DFT results

According to DSH, neutral interstitial lithium in Y6UO12 (No. 148) (38 atoms per supercell) (remark: doubtful) has a theoretical widest gap near the Fermi level of 3.735 eV.

According to vdW-DF-C09, copper-site gold (4-fold site) in mcbirneyite (Cu3V2O8) (1/6 substitution) (remark: doubtful) has a theoretical widest gap near the Fermi level of 0.766 eV. Measurements on undoped Cu3V2O8 (P-1) find a band gap of 2.18 eV (powder, diffuse reflectance).

At the HSEsol+SOC level, Sb13PSe14Te7 (No. 146) shows a theoretical widest gap near the Fermi level of 0.339 eV and a theoretical gap between filled and empty levels of 0.339 eV.

According to HSE06, MgC2O4 (No. 14) has a theoretical widest gap near the Fermi level of 5.268 eV and a theoretical gap between filled and empty levels of 5.268 eV.

According to GGA-PBEsol, K2H2MnOF5 (P21/m) (remark: not the ground state; doubtful) has a theoretical widest gap near the Fermi level of 0.694 eV.

At the DSH level, a neutral P interstitial in Al6BP7 (R3m) (42-atom cell) shows a theoretical widest gap near the Fermi level of 0.402 eV and a theoretical gap between filled and empty levels of 0.000 eV.

According to DD-RSH-CAM, KNdW2O8 (C2/m) (remark: doubtful) has a theoretical widest gap near the Fermi level of 6.310 eV and a theoretical gap between filled and empty levels of 6.310 eV.

At the HSEsol level, K2Cu4Nb2TeSe7 (P1) (middle pair) shows a theoretical widest gap near the Fermi level of 2.207 eV and a theoretical gap between filled and empty levels of 2.207 eV.

According to HSE06, W2Se3Te (P-6m2) has a theoretical widest gap near the Fermi level of 1.107 eV and a theoretical gap between filled and empty levels of 1.107 eV.

At the r²SCAN level, an isolated sheet of LaTlI shows a theoretical widest gap near the Fermi level of 0.633 eV and a theoretical gap between filled and empty levels of 0.633 eV.

According to HSE06, Cs15KCd8Pb8 (Cm) has a theoretical widest gap near the Fermi level of 0.521 eV and a theoretical gap between filled and empty levels of 0.521 eV.

At the DD-r2SCANH level, indium-site gallium in ordered In0.25Al0.75As0.5Sb0.5 (No. 8) (1/4 substitution) shows a theoretical widest gap near the Fermi level of 1.298 eV and a theoretical gap between filled and empty levels of 1.298 eV.